{"formula": "In2SrP2", "sg": "P63/mmc, hexagonal", "xc": "HSE06", "theoretical least direct gap [eV]": 0.94}
{"formula": "BiRbCl2F2", "sg": "Cmcm, orthorhombic", "xc": "HSE06", "theoretical least direct gap [eV]": 5.40}
{"formula": "Pb2Ge10Te11I2", "sg": "R-3m, rhombohedral", "case": "non-spin-polarized", "xc": "r²SCAN+rVV10", "theoretical least direct gap [eV]": 0.31}
{"formula": "wurtzite AlN", "sg": "P63mc", "measured": "band gap = 6.2 eV (2H, direct), density = 3.2 g/cm³ (hexagonal)", "xc": "r²SCANh", "theoretical least direct gap [eV]": 5.67, "density [g/cm³]": 3.29}
{"formula": "Hg2GeSe4", "sg": "I-4, tetragonal", "measured": "optical gap = 1.17 eV (at an unstated temperature, by diffuse reflectance)", "xc": "HSE06", "theoretical least direct gap [eV]": 1.25}
{"formula": "AuCs2Cl", "sg": "P4/mmm, tetragonal", "xc": "HSE06", "theoretical least direct gap [eV]": 1.89}
{"formula": "GaNaCs2P2", "sg": "Ibam, orthorhombic", "xc": "HSE06", "theoretical least direct gap [eV]": 2.21}
{"formula": "GaSe", "sg": "C2/m", "measured": "GaSe (P-6m2): smallest direct gap = 2.13 eV (10 K, quoted from Cingolani 1988)", "xc": "HSE06", "theoretical least direct gap [eV]": 2.16}
{"formula": "Li2SrSn2Te4", "sg": "R-3m", "xc": "r²SCAN", "theoretical least direct gap [eV]": 1.46}
{"formula": "ThCr2Si2-type Cu2BaS2", "measured": "Cu2BaS2 (α, Pnma): band gap = 2.3 eV", "xc": "HSE06", "theoretical least direct gap [eV]": 1.45}
{"formula": "I-gold(I) bromide", "xc": "HSE06", "theoretical least direct gap [eV]": 2.62}
{"formula": "ThCs2Cl6", "sg": "Fm-3m, cubic", "xc": "HSE06", "theoretical least direct gap [eV]": 6.39}